ordered ReSe1.5S0.5, free-standing 2D crystal, biaxially strained in plane by -1.5% by PBE (remark: doubtful) -> VBM depth below vacuum 5.11 eV
Cd2SnZnO4 (Pm, monoclinic), (001) plane strained biaxially by -1.2% by PBE+D3(BJ) (remark: doubtful: the gap is so narrow that the bands may be crossed or inverted) -> computed minimum direct band gap 0.918 eV
BaCaSn2O6 (P4/mmm, tetragonal) by rigid-ion Morse (force field) -> V/N 13.5 Å³ per atom
anatase HfO2 (I41/amd, tetragonal) by MACE-MPA-0+D3(BJ) (machine-learned potential) -> lowest zone-centre optic mode frequency (negative when imaginary) 100.2 cm⁻¹
HgSO4 (F-43m, cubic) by HSE06@PBE -> computed energy gap 3.56 eV; vs experiment: HgSO4 (Pmn21): band gap 4.13 eV (298 K, UV-Vis-NIR transmittance)
PtFeCo3Ni3 (P4mm, tetragonal), (001) plane strained biaxially by -1% by EAM (force field) -> V/N 11.3 Å³ per atom
Zr2VN3 (C2/m, monoclinic), (001) plane strained biaxially by -1% by MACE-MPA-0 (machine-learned potential) -> strain energy Es 3.379 meV/atom, mean in-plane stress (negative in compression) -4.868 GPa
ordered W0.5Mo0.5S2, free-standing 2D crystal, biaxially strained in plane by +0.75% by HSE06 -> computed minimum direct band gap 2.314 eV
NbWS2Se2, sheet, +1.6% biaxial strain in its plane by LDA+SOC -> computed energy gap 0.00 eV
GeTiO4 (Cmmm) by PBE -> computed energy gap 1.20 eV
MnFe2Ni3 (P4/mmm, tetragonal), (001) plane strained biaxially by -0.8% by LDA -> strain perpendicular to the (001) plane 0.795 %
HgIn (R-3m, rhombohedral), -2.25% biaxial (0001) strain at constant perpendicular cell length by PBE -> DOS within ~0.2 eV of EF 0.426 states/eV per atom, average Fermi velocity 12.35 10⁵ m/s, mean in-plane stress (negative in compression) -1.491 GPa
PbHgSeTe (R3m) by PET-MAD-S 1.6 (machine-learned potential) -> formation energy per atom -0.32 eV/atom
K2SnGeCl6 (Pm, monoclinic) by r2SCAN -> average electron effective mass 1.71 m_0
matlockite-type BiOBr, (001) plane strained biaxially by +2.4% by PBE+D3(BJ) -> computed minimum direct band gap 2.111 eV; vs experiment: unstrained BiOBr (P4/nmm): smallest direct gap 3.0 eV (293 K, optical absorption)
Cr5FeSe3Te3 (P3m1, trigonal), (0001) plane strained biaxially by -1% by r2SCAN -> total magnetic moment per atom 1.78 μ_B/atom
BaSrRu2O6 (Amm2, orthorhombic), (001) plane strained biaxially by -2.4% by PBEsol -> longest Sr–X distance (X = first-shell neighbor) 2.553 angstrom, strain perpendicular to the (001) plane 2.513 %
VSe (Cmcm, orthorhombic), at p = 4 GPa by PBEsol -> V/N 16.0 Å³ per atom; vs experiment: VSe (P63/mmc) at ambient pressure: volume 16.59 Å³/atom (diffraction)
antifluorite K2Te by GW (G0W0 from PBE) -> computed energy gap 3.65 eV
LuTaO4 (P-4m2, tetragonal), at p = 4.5 GPa by optB88-vdW -> computed energy gap 2.12 eV
TiNbAl6 (P4/mmm, tetragonal) by PBE -> computed energy gap 0.00 eV
PtNiTe2 (R3m, rhombohedral), +1% biaxial (0001) strain at constant perpendicular cell length by PBE -> DOS within ~0.2 eV of EF 0.531 states/eV per atom, average Fermi velocity 6.738 10⁵ m/s
KNbO3 (P4mm) by PBE+D3(BJ) -> computed minimum direct band gap 2.475 eV
cubic Laves phase GdPt2 by LDA -> computed energy gap 0.00 eV